ordered ZrSi₀.₅Ge₀.₅ (Pmn2₁, orthorhombic), (100) slab, 7.6 Å slab
functional: DFT (LDA)
work function: 3.8 eV

SnGeC2, sheet
functional: DFT-HSE06
ionization energy: 5.1 eV

CuScAsCl (R3m, rhombohedral), 2D sheet, 1L
functional: DFT (LDA)
remark: doubtful
work function: 3.9 eV

CaPd2Ge2 (I4/mmm), (100) surface, 6.5 Å film
functional: optB88-vdW
work function: 4.2 eV

ordered Sn₀.₂₅Si₀.₇₅ (C2/m, monoclinic)
functional: DFT (LDA)
theoretical smallest direct gap: 0.485 eV

SnO (Pmn21), sheet, 2 layers
functional: optB88-vdW
cleavage energy: 0.3 J/m2

Ti2Ag (I4/mmm), (001) surface, 11.9 Å film
functional: DFT (LDA)
density of states within about 0.2 eV of the Fermi level: 1.590 states/eV per atom

Pt₂Si (diplatinum silicide) (I4/mmm, tetragonal), Ge_{Si}, 1 out of 8
functional: DFT-PBEsol
lattice constant a: 3.938 Å
lattice constant c: 5.972 Å
mean distance from the doped site to its 8 nearest neighbours: 2.514 Å
change in volume per atom: 0.924 %

ordered SnS₀.₅Se₀.₅ (R3̄m, rhombohedral)
functional: DFT-PBE
lattice constant a: 4.211 Å
lattice constant c: 20.61 Å
density: 5.483 g/cm³
mean distance to the nearest neighbour: 2.957 Å
shortest distance between two atoms: 2.937 Å

B1 indium nitride
functional: PET-MAD-S 1.6 (machine-learned potential)
highest zone-centre vibration of the computed cell: 491.9 cm⁻¹

LiSbTe₂ (P3̄m1, trigonal), (112̄0) slab, 8.5 Å slab
functional: DFT-PBE
electron affinity: 4.1 eV

Y₆Fe₃Cu (P3̄, trigonal)
functional: MACE-MPA-0 (machine-learned potential)
transverse speed of sound in a polycrystal: 1.930 km/s
elastic Debye temperature: 226.2 K

Sn₂Si₆Ge₃C₅ (Imm2, orthorhombic)
functional: DFT-PBEsol
theoretical band gap: 0.0 eV

ScP (scandium phosphide) (P6₃/mmc, hexagonal), (112̄0) slab, 7.4 Å slab
functional: DFT-PBE
work function: 3.9 eV

monoclinic HfO2 (P21/c), Zr substituting for Hf, 25% Zr
functional: HSE06@PBE
theoretical widest gap near the Fermi level: 5.788 eV
theoretical gap between filled and empty levels: 5.788 eV
observed: undoped HfO2 (monoclinic, P21/c): band gap 6.0 eV (approximate)

M-type lutetium tantalate (C2/c, monoclinic), (010) slab, 10.9 Å slab
functional: DFT-PBE
surface energy: 1.3 J/m2

RbLaO₂ (R3̄m, rhombohedral), (112̄0) slab, 5.6 Å slab
functional: PBE+D3
remark: doubtful: it includes the strain energy of another functional's geometry
surface energy: 1.1 J/m2

half-Heusler ScPdSb (F-43m), (110) surface, 11.1 Å film
functional: DFT-HSE06
theoretical band gap: 0.3 eV
observed: bulk ScPdSb (F-43m): band gap 0.23 eV

GaP (gallium phosphide), (110) slab, 7.8 Å slab
functional: MS2
ionization energy: 5.7 eV
observed: ionisation energy 6.01 eV ((110) face)

ordered Sn₀.₅Si₀.₅O₂ (Cmmm, orthorhombic), (010) slab, 12.9 Å slab
functional: DFT-PBEsol
ionization energy: 7.3 eV

CdZn5S3Se3 (Cm)
functional: DFT (LDA)
lattice constant a: 19.34 Å
lattice constant b: 3.881 Å
lattice constant c: 6.756 Å
density: 5.094 g/cm³
mean distance to the nearest neighbour: 2.356 Å
β of the conventional cell: 96.75 °

Cd₃Te₂Se (Cm, monoclinic)
functional: DFT-r2SCAN
mean distance from Te to its 4 nearest neighbours: 2.824 Å

MoSe₂ (molybdenum diselenide), 2D sheet
functional: GFN1-xTB (tight binding)
mean in-plane Young's modulus of the sheet: 74.17 N/m

NaI (sodium iodide), (110) thin film, ~11 Å thick
functional: PBE+D3(BJ)
ionization energy: 5.5 eV

tetragonal WSi2 (I4/mmm), (001) surface, 7.8 Å film
functional: DFT (LDA)
remark: doubtful: it includes the strain energy of another functional's geometry
surface energy: 2.8 J/m2

TiAl₂ (Cmmm, orthorhombic), (100) slab, 7.9 Å slab
functional: MACE-MPA-0 (machine-learned potential)
surface energy: 1.7 J/m2

SnSi₂Ge₃ (P3m1, trigonal)
functional: DFT-r2SCAN
lattice constant a: 4.054 Å
lattice constant c: 9.976 Å

PtPb (P6₃/mmc, hexagonal)
functional: DFT-PBE
density of states within about 0.4 eV of the Fermi level: 0.454 states/eV per atom

ScInAlN₃ (P3m1, trigonal), neutral In_{Al}, vs. pure elements, 24 atoms/cell
functional: DFT-r2SCAN
remark: doubtful: it includes the strain energy of another functional's geometry
defect formation energy: 3.4 eV

GaN (gallium nitride), neutral V_{N}, Ga-rich limit, 36-atom supercell
functional: DFT-PBEsol
defect formation energy: 2.7 eV

2H-TaS2 (P63/mmc), sheet, 4 layers
functional: optB88-vdW
density of states within about 0.2 eV of the Fermi level: 0.758 states/eV per atom

Zn₃F₂Br₄ (I4/mmm, tetragonal)
functional: DFT (LDA)
mean electron mass: 0.26 m_e